DFT results

Crystal & Space group & measured & Method & Result \\
\hline
KSn$_2$P$_3$O$_{12}$ & #167 & - & r2SCAN & mean electron effective mass 0.44 electron masses \\
SFWO & #2 & Sr2FeWO6 (P21/c): volume 12.57 Å³/atom (diffraction) & r²SCAN+U & volume 12.7 Å³ per atom \\
MoThTe$_2$O$_9$ & #15 & - & r2SCAN & electrons per atom (filled shells, Th 6d) 1.3; band centre from the valence band top (filled shells, Th 6d) -3.34 eV; electrons per atom (filled shells, Th 5f) 0.6; band centre from the valence band top (filled shells, Th 5f) -2.16 eV; electrons per atom (filled shells, Mo 4d) 3.4; band centre from the valence band top (filled shells, Mo 4d) -4.02 eV \\
PtIrB & #43 & - & r2SCAN & colour CIELAB (L*) 77; colour CIELAB (a*) 1; colour CIELAB (b*) 1; colour CIELAB (C*) 2 \\
CaSr$_2$TeO$_6$ & #148 & - & r²SCAN+SOC & valence spin splitting 0.00 meV; valence spin splitting coefficient α 0.00 eV Å; conduction spin splitting 0.00 meV; conduction spin splitting coefficient α 0.00 eV Å \\
BePuO$_5$H & #15 & - & r²SCAN shifted to the HSE06 gap & refractive index at long wavelengths 2.13; electronic permittivity 4.54; refractive index at 589 nm 2.26; birefringence at long wavelengths 0.337; birefringence at 589 nm 0.390; Abbe number 9.6 \\
Ti5Zn6In & Immm & - & r2SCAN & volume 15.8 Å³ per atom \\
Er$_2$NdNa$_3$Se$_6$ & #12 & - & r²SCAN+rVV10 & volume 25.3 Å³ per atom \\
Mo$_3$Fe$_2$NaO$_{12}$ & #2 & - & r²SCAN+U shifted to the HSE06 gap & calculated onset above band gap 0.11 eV; onset of direct absorption at 10 per μm 3.84 eV; direct absorption at 589 nm 0.00 per μm; efficiency of an ideal solar cell 0.5 μm thick by direct absorption 13.3 % \\
Ca2(OH)2IBr & Cm & - & r2SCAN & nearest neighbours (O–H) 0.97 Å; nearest neighbours (Ca–O) 2.30 Å; nearest neighbours (H–I) 2.85 Å; nearest neighbours (Ca–Br) 3.00 Å \\
YPbNaCl$_6$ & #163 & - & r²SCAN+rVV10 & electron mass (in the ab plane) 1.7 m_e; electron mass (along c) 0.95 m_e \\
Ag$_2$NaCsPo$_2$ & #164 & - & r²SCAN+rVV10 & mean Bader charge (Cs) 0.73 e; mean Bader charge (Na) 0.83 e; mean Bader charge (Ag) -0.06 e; mean Bader charge (Po) -0.72 e \\
RhBiLa$_2$O$_6$ & #14 & - & r2SCAN & bulk over shear modulus 3.34; longitudinal sound speed 5.28 km/s; transverse sound speed 2.44 km/s; mean sound speed 2.75 km/s; Debye temperature 337 K; minimum lattice thermal conductivity 0.96 W/(m K) \\
OsTl$_3$K$_3$O$_8$ & #12 & - & r2SCAN & energy above hull 51 meV/atom; cohesive energy 3.85 eV/atom; density 6.87 g/cm³; formation energy with spin-orbit coupling -1.184 eV/atom \\
AgSeS$_2$O$_8$ & #12 & - & r²SCAN+rVV10 & elastic constant (C44) 25.6 GPa; elastic constant (C55) 7.4 GPa; elastic constant (C66) 7.2 GPa; elastic constant (C15) 6.3 GPa; elastic constant (C25) 6.6 GPa; elastic constant (C35) 1.8 GPa \\
La$_3$TeO$_6$Cl$_3$ & #176 & - & r2SCAN & nearest neighbours (Te–O) 1.96 Å; nearest neighbours (La–O) 2.46 Å; nearest neighbours (La–Cl) 2.98 Å \\